DFT results

CdGeSc (P6_3mc); r2SCAN; E_f -0.4 eV atom⁻¹
theta-Al2O3, (001) biaxial strain, ε = +1%; rigid-ion Morse (force field); volume per atom 9 A^3/atom [expt.: unstrained Al2O3 (C2/m): volume 9.37 Å³/atom (diffraction)]
B4CoFeNi2 (Pm); SevenNet-l3i5 (machine-learned potential); arithmetic mean of the Voigt and Reuss shear moduli 82.12 GPa; VRH Young's modulus 223.0 GPa
chalcopyrite CdSnP2 (I-42d); PBEsol; density 4.850 g/cm³; average nearest-neighbor distance ⟨d_NN⟩ 2.528 Å; a-axis lattice constant 5.891 Å; c-axis lattice parameter 11.57 Å; mean bond length between the P site and its 4 nearest neighbours 2.535 Å [expt.: density 4.86 g/cm³ (chalcopyrite, from lattice constants), a = 5.9, c = 11.513 Å (X-ray diffraction)]
wurtzite AlSb; GW (G0W0@PBE); computed energy gap 1.6 eV [expt.: AlSb (zincblende, F-43m): band gap 1.58 eV (300 K)]
Ca3LaSi8 (P-4m2); PET-OMat-S (machine-learned potential); volume per atom 21 A^3/atom
ErMo4Nb (F-43m); PET-OMat-S (machine-learned potential); bulk modulus 181 GPa
AlGa2In3Sb6 (C2); PBEsol (remark: without LO-TO splitting); highest phonon wavenumber at q = 0 (without LO–TO splitting) 292 1/cm